| Formula | Symmetry | System | experiment | Method | Result |
|---|---|---|---|---|---|
| Li2SrGeS4 | I-42m | - | - | DFT-r2SCAN | bulk modulus B_0 45 GPa |
| tetragonal cesium perbromate | I4₁/amd | - | volume 20.42 Å³/atom (diffraction) | DFT-r2SCAN | volume per atom 20.2 Å3/atom |
| orthorhombic SnCu₂Tl₂Te₄ | Fmm2 | wavelength: 630, thickness: 500, diameter: 5, bias: 0, gap: HSE06, bands: hse06 | - | a photodiode's simulation (drift-diffusion, with HSE06's gap and carriers and r²SCAN's spectrum) | photodiode 3 dB bandwidth 9.89 GHz; QE at 630 nm 100 %; bandwidth × quantum efficiency 9.89 GHz; J_sat 1404.3 A/cm² |
| HgP4 | P-3m1 | - | - | r²SCAN+D4 | volume per atom 22.4 Å3/atom |
| tetragonal W₂CaSrO₈ | I4̄ | - | - | DFT-r2SCAN | volume per atom 13.8 Å3/atom |
| Bi2Mg4O9 | P-3c1 | - | - | an optimally tuned hybrid (PBE-based, with a spin-orbit correction) | theoretical energy difference ΔE_g between the smallest direct and fundamental band gaps using the optimally tuned (OT) hybrid 0.00 eV |
| MnInO3 | P63cm | - | - | r²SCAN+U | bulk modulus B_0 185 GPa |
| tetragonal Mn₅Sr₅O₁₃ | P4/m | - | - | r²SCAN+U | bulk modulus B_0 134 GPa |
| tetragonal Nb₄TaBa₂O₉ | P4/mmm | - | - | DFT-r2SCAN | width of the photon-energy range with indefinite permittivity 0.51 eV; C* 18; color coordinate L* 65; a* (CIE 1976 L*a*b*) -6; b* value 17; minimum ħω_p over polarizations 0.85 eV |
| chalcopyrite-type zinc silicon phosphide | - | - | - | r²SCANh | volume per atom 18.9 Å3/atom |
| monoclinic Sc₄GeSe₃ | C2/m | - | - | DFT-r2SCAN | intermediate principal plasma energy normalized to the largest 1; solar absorptance α_s (flat surface) 58 %; visible light transmission (VLT) at 10 nm film thickness 43 %; Q_LSP (−ε′/ε″) at 633 nm 0.00; reflectance at 633 nm 32 %; ΔR between polarizations at 633 nm 2 points |
| monoclinic NaCuSO₄F | C2/c | - | - | r²SCAN+U | volume per atom 11.6 Å3/atom |